Simulation summary

Formula & Space group & Case & Method & Remark & Result & experiment \\
\hline
ZrPtSSe$_{3}$ & P3m1, no. 156 & +1.5% biaxial strain in the (0001) plane & SCAN+rVV10 & - & energy relative to the unstrained cell 5.342 meV/atom; mean in-plane stress, positive in tension 2.506 GPa & - \\
Al$_{2}$AsBi & I$\bar{4}$2d, no. 122 & - & HSE12s & - & calculated band gap 1.39 eV & - \\
MnFe$_{3}$ & Pm$\bar{3}$n, no. 223 & - & HSE06 & - & magnetic moment 3.15 μB per atom & - \\
inverse spinel iron(II,III) oxide & - & at 15 GPa & r²SCAN & without LO-TO splitting & highest zone-center phonon 694 cm⁻¹ & Fe3O4 (magnetite, Fd-3m) at ambient pressure: highest zone-centre phonon 664.9 cm⁻¹ (A1g Raman mode, Lorentzian fit, Raman spectroscopy) \\
PNSe & I2$_{1}$2$_{1}$2$_{1}$, no. 24 & - & LDA & - & transverse speed of sound in a polycrystal 2.708 km/s; elastic Debye temperature 335.6 K & - \\
NaLa2FeO6 & R-3 & - & PBEsol+SOC & - & largest spin moment on one atom 2.310 μB; largest orbital moment on one atom, in size 0.004 μB & - \\
pyrite-type osmium diselenide & - & - & r²SCAN & - & density of states within about 0.4 eV of the Fermi level 0.406 states/eV per atom; shear modulus (Hill average) 118.2 GPa; Young's modulus (Hill average) 289.1 GPa; elastic constant C11 383.0 GPa; elastic constant C12 68.95 GPa; elastic constant C44 97.69 GPa & - \\
HgZn5Te6 & C222 & - & PBEsol+D3 & - & calculated smallest direct gap 0.904 eV & - \\
CuF$_{3}$ (copper(III) fluoride) & C2/m, no. 12 & -2.4% biaxial strain in the (001) plane & HSE06+D3(BJ) & - & volume 11.8 Å³ per atom & - \\
zinc-blende beryllium selenide & F$\bar{4}$3m, no. 216 & at 10 GPa & r²SCAN & - & mean electronic relative permittivity 5.717; long-wavelength refractive index (mean over directions) 2.391; birefringence (extraordinary less ordinary index) 0.000 & BeSe (F-43m) at ambient pressure: electronic permittivity 6.1 \\
ZrV3Ru4 & P4/mmm & - & MACE-MPA-0 (machine-learned potential) & - & formation energy -0.27 eV per atom & - \\
CaMgZn$_{2}$Ga & I$\bar{4}$m2, no. 119 & - & SG4 & - & volume 20.0 Å³ per atom & - \\
Hg$_{2}$SiGeSe$_{2}$ & Pc, no. 7 & - & HSE06 & doubtful: it includes the strain energy of another functional's geometry & energy of mixing from HgGeSe and HgSiSe in the Pmn21 structure 0.015 meV/atom & - \\
PdGaAl & F$\bar{4}$3m, no. 216 & - & SevenNet-0 (machine-learned potential) & - & shear modulus (Hill average) 14.50 GPa; Young's modulus (Hill average) 41.65 GPa; elastic constant C11 119.4 GPa; elastic constant C12 102.8 GPa; elastic constant C44 21.04 GPa; Poisson's ratio (Hill average) 0.436 & - \\
Li$_{3}$TaSSe$_{3}$ & R3m, no. 160 & - & PET-MAD-S 1.6+D3(BJ) (machine-learned potential) & - & lowest optical phonon at the zone centre (negative if imaginary) 46.66 cm⁻¹ & - \\
CsKAuBi & Ama2, no. 40 & - & PBEsol & - & formation energy -0.39 eV per atom & - \\
AuScS$_{2}$ & R$\bar{3}$m, no. 166 & - & HSE06 & - & volume 23.0 Å³ per atom & - \\
MgSe (magnesium selenide) & P4$_{2}$/mnm, no. 136 & +1.12% shear strain between [001] and [110] & r²SCAN & - & mean distance to the nearest neighbour 2.550 Å; shortest distance from Mg to its first shell of neighbours 2.549 Å; longest distance from Mg to its first shell of neighbours 2.590 Å & - \\
BaGe$_{2}$Br$_{6}$ & C2/m, no. 12 & - & GW (G0W0 from HSE06) & - & calculated band gap 3.84 eV & - \\
PdAgSn4 & P4/mmm & - & PBEsol & - & density of states within about 0.4 eV of the Fermi level 0.453 states/eV per atom & - \\
NbOsP & F$\bar{4}$3m, no. 216 & - & MACE-MPA-0 (machine-learned potential) & without LO-TO splitting & highest zone-center phonon 213 cm⁻¹ & - \\
Rb2K2BeAsP & R3m & -1% uniaxial strain along [11-20] & r²SCAN & - & volume 35.3 Å³ per atom & - \\
Ga$_{2}$AlAs$_{2}$P & Cm, no. 8 & - & PBEsol & doubtful & mean electronic relative permittivity 10.97; long-wavelength refractive index (mean over directions) 3.312 & - \\
CdGa2O4 & Fd-3m & on the lattice of CdIn2O4 & MS1 & - & calculated smallest direct gap 1.006 eV & - \\